First-principles data

Crystal & Space group & System & measured & Theory & Remark & Result \\
\hline
ZrTe & P-6m2 & Sc substituting for Zr, 1 in 18 & - & DFT (r2SCAN) & - & lattice parameter along the a axis 3.809 Å; lattice parameter c 3.868 Å; average nearest-neighbor distance at the 6-coordinate dopant site 2.922 Å; per-atom volume change ΔV/V$_{0}$ 0.183 % \\
Mg$_{4}$AlSn & No. 123 & Zn$_{Al}$, 1 in 4 & - & DFT (r2SCAN) & - & lattice parameter along the a axis 4.681 Å; lattice parameter c 6.754 Å; average nearest-neighbor distance at the 8-coordinate dopant site 2.821 Å; per-atom volume change ΔV/V$_{0}$ -1.039 % \\
Y8C3NS4 & R-3m & Cl substituting for S (site 2 of 2), 1 in 8 & - & DFT (r2SCAN) & - & lattice parameter along the a axis 7.378 Å; lattice parameter c 19.01 Å; average nearest-neighbor distance at the 6-coordinate dopant site 2.881 Å; per-atom volume change ΔV/V$_{0}$ 0.084 % \\
TiIrPdCu & No. 216 & Ni$_{Ir}$, 1 in 8 & - & DFT-PBEsol & - & lattice parameter along the a axis 6.020 Å; average nearest-neighbor distance at the 8-coordinate dopant site 2.562 Å; per-atom volume change ΔV/V$_{0}$ -0.704 % \\
AgAlS$_{2}$ & No. 156 & - & a = 3.5, c = 6.84 Å (diffraction) & DFT (r2SCAN) & - & lattice parameter along the a axis 3.517 Å; lattice parameter c 6.852 Å \\
TlCl2Br & Cm & - & - & HSE06+D3 & - & lattice parameter along the a axis 6.767 Å; lattice parameter b 11.61 Å; lattice parameter c 6.691 Å; calculated density 4.747 g/cc; average nearest-neighbor distance ⟨d$_{NN}$⟩ 2.632 Å; conventional-cell β 109.0 deg \\
Hf$_{4}$FeZn & No. 123 & - & - & DFT (r2SCAN) & doubtful: a missing or small moment may come from starting with too little spin, or none & lattice parameter along the a axis 3.174 Å; lattice parameter c 10.98 Å; calculated density 12.53 g/cc; average nearest-neighbor distance ⟨d$_{NN}$⟩ 2.816 Å; average distance from Fe to its 8 nearest neighbors 2.734 Å \\
NiAgIn$_{4}$ & No. 123 & - & - & DFT (r2SCAN) & - & lattice parameter along the a axis 4.422 Å; lattice parameter c 6.632 Å \\
Ga$_{4}$N$_{2}$PSb & No. 38 & - & - & DFT (r2SCAN) & - & lattice parameter along the a axis 3.515 Å; lattice parameter b 7.447 Å; lattice parameter c 10.52 Å; calculated density 5.543 g/cc; average nearest-neighbor distance ⟨d$_{NN}$⟩ 2.142 Å; average distance from Ga to its 2 nearest neighbors 2.069 Å \\
Ta$_{2}$Al & No. 141 & - & - & DFT (r2SCAN) & - & lattice parameter along the a axis 3.975 Å; lattice parameter c 26.01 Å \\
5H-CaAlSi & P-6m2 & Sn substituting for Si (site 3 of 3), 1 in 20 & - & DFT (r2SCAN) & - & lattice parameter along the a axis 4.206 Å; lattice parameter c 21.94 Å; average nearest-neighbor distance at the 3-coordinate dopant site 2.587 Å; per-atom volume change ΔV/V$_{0}$ 0.839 % \\
VPt$_{2}$Se$_{6}$ & No. 162 & In$_{Pt}$, 25% In & - & rVV10 & - & lattice parameter along the a axis 6.564 Å; lattice parameter c 5.430 Å; average nearest-neighbor distance at the 6-coordinate dopant site 2.805 Å; per-atom volume change ΔV/V$_{0}$ 3.020 % \\
Ba2BiTaO6 & C2/m & Ru substituting for Ta, 1 in 4 & - & DFT (r2SCAN) & - & lattice parameter along the a axis 10.44 Å; lattice parameter b 6.031 Å; lattice parameter c 6.088 Å; average nearest-neighbor distance at the 6-coordinate dopant site 1.975 Å; per-atom volume change ΔV/V$_{0}$ -0.841 % \\
Mo$_{3}$VSe$_{8}$ & No. 187 & Ga$_{Mo}$ (site 2 of 2), 1 in 9 & - & r2SCAN+rVV10 & - & lattice parameter along the a axis 3.349 Å; lattice parameter c 25.89 Å; average nearest-neighbor distance at the 6-coordinate dopant site 2.599 Å; per-atom volume change ΔV/V$_{0}$ 1.481 % \\
Mg$_{2}$Cd$_{4}$ZnSe$_{7}$ & No. 160 & - & - & DFT (r2SCAN) & - & lattice parameter along the a axis 4.249 Å; lattice parameter c 73.08 Å \\
Al$_{6}$P$_{2}$As$_{3}$Sb & No. 156 & Te$_{As}$ (site 3 of 3), 1 in 12 & - & DFT (r2SCAN) & - & lattice parameter along the a axis 4.040 Å; lattice parameter c 19.83 Å; average nearest-neighbor distance at the 4-coordinate dopant site 2.688 Å; per-atom volume change ΔV/V$_{0}$ 1.202 % \\
SrIrSi2Ge & Fmm2 & - & - & DFT (r2SCAN) & - & lattice parameter along the a axis 6.091 Å; lattice parameter b 6.113 Å; lattice parameter c 10.14 Å; calculated density 7.186 g/cc; average nearest-neighbor distance ⟨d$_{NN}$⟩ 2.565 Å; average Ge nearest-neighbor distance 2.484 Å \\
Rh$_{2}$PtAl & No. 119 & In$_{Al}$, 1 in 8 & - & DFT (r2SCAN) & - & lattice parameter along the a axis 3.876 Å; lattice parameter c 7.587 Å; average nearest-neighbor distance at the 12-coordinate dopant site 2.782 Å; per-atom volume change ΔV/V$_{0}$ 1.293 % \\
GaSn2Bi & I-42d & - & - & DFT-PBEsol & - & lattice parameter along the a axis 6.420 Å; lattice parameter c 12.94 Å; calculated density 6.429 g/cc; average nearest-neighbor distance ⟨d$_{NN}$⟩ 2.722 Å; minimum interatomic distance 2.650 Å \\
VW$_{5}$Mo$_{6}$ & No. 71 & - & - & DFT (r2SCAN) & - & lattice parameter along the a axis 4.445 Å; lattice parameter b 6.289 Å; lattice parameter c 13.36 Å \\
SrFeO6I & P312 & Te substituting for I, 1 in 6 & - & DFT (r2SCAN) & not the ground state & lattice parameter along the a axis 5.191 Å; lattice parameter c 5.358 Å; average nearest-neighbor distance at the 6-coordinate dopant site 1.930 Å; per-atom volume change ΔV/V$_{0}$ -0.269 % \\
MoSi$_{2}$ & No. 62 & Al$_{Si}$ (10-fold site), 1 in 16 & - & DFT (r2SCAN) & - & lattice parameter along the a axis 6.067 Å; lattice parameter b 3.330 Å; lattice parameter c 8.417 Å; average nearest-neighbor distance at the 10-coordinate dopant site 2.688 Å; per-atom volume change ΔV/V$_{0}$ 0.656 % \\
B$_{3}$P$_{2}$Sb & No. 156 & S$_{P}$ (site 4 of 4), 1 in 16 & - & DFT (r2SCAN) & - & lattice parameter along the a axis 3.395 Å; lattice parameter c 16.57 Å; average nearest-neighbor distance at the 4-coordinate dopant site 2.113 Å; per-atom volume change ΔV/V$_{0}$ 0.184 % \\
BaCa$_{4}$Te$_{5}$ & No. 12 & - & - & DFT (r2SCAN) & - & lattice parameter along the a axis 15.31 Å; lattice parameter b 4.611 Å; lattice parameter c 11.33 Å \\
black P & Cmce & N substituting for P, 1 in 24 & - & r2SCAN+D3(BJ) & - & lattice parameter along the a axis 3.242 Å; lattice parameter b 10.59 Å; lattice parameter c 4.414 Å; average nearest-neighbor distance at the 3-coordinate dopant site 1.781 Å; per-atom volume change ΔV/V$_{0}$ -2.057 % \\
AuCl & I41/amd & I substituting for Cl, 25% I & - & hybrid DFT (HSE06) & - & lattice parameter along the a axis 7.331 Å; lattice parameter c 9.375 Å; average nearest-neighbor distance at the 2-coordinate dopant site 2.544 Å; per-atom volume change ΔV/V$_{0}$ 10.11 % \\
KAcSeTe & No. 160 & I$_{Se}$, 1 in 7 & - & DFT (r2SCAN) & - & lattice parameter along the a axis 4.716 Å; lattice parameter c 23.87 Å; average nearest-neighbor distance at the 6-coordinate dopant site 3.505 Å; per-atom volume change ΔV/V$_{0}$ 0.630 % \\
WIr$_{2}$Ga & No. 123 & - & - & DFT (r2SCAN) & - & lattice parameter along the a axis 2.829 Å; lattice parameter c 7.175 Å; calculated density 18.45 g/cc; average nearest-neighbor distance ⟨d$_{NN}$⟩ 2.664 Å; minimum interatomic distance 2.642 Å \\
2H-SnS2 & P-3m1 & N substituting for S, 1 in 18 & - & r2SCAN+D3(BJ) & - & lattice parameter along the a axis 3.642 Å; lattice parameter c 5.926 Å; average nearest-neighbor distance at the 3-coordinate dopant site 2.199 Å; per-atom volume change ΔV/V$_{0}$ -1.096 % \\
α-NiMoO$_{4}$ & No. 12 & N$_{O}$ (site 3 of 5), 6.25% N & - & DFT (r2SCAN) & - & lattice parameter along the a axis 9.472 Å; lattice parameter b 8.739 Å; lattice parameter c 7.645 Å; average nearest-neighbor distance at the 4-coordinate dopant site 2.048 Å; per-atom volume change ΔV/V$_{0}$ -0.698 % \\
Sc3AlN2 & P63/mmc & P substituting for N, 1 in 16 & - & DFT (r2SCAN) & - & lattice parameter along the a axis 3.230 Å; lattice parameter c 19.78 Å; average nearest-neighbor distance at the 6-coordinate dopant site 2.407 Å; per-atom volume change ΔV/V$_{0}$ 2.490 % \\
VW2CN2 & P-6m2 & - & - & DFT (r2SCAN) & - & lattice parameter along the a axis 2.856 Å; lattice parameter c 8.278 Å \\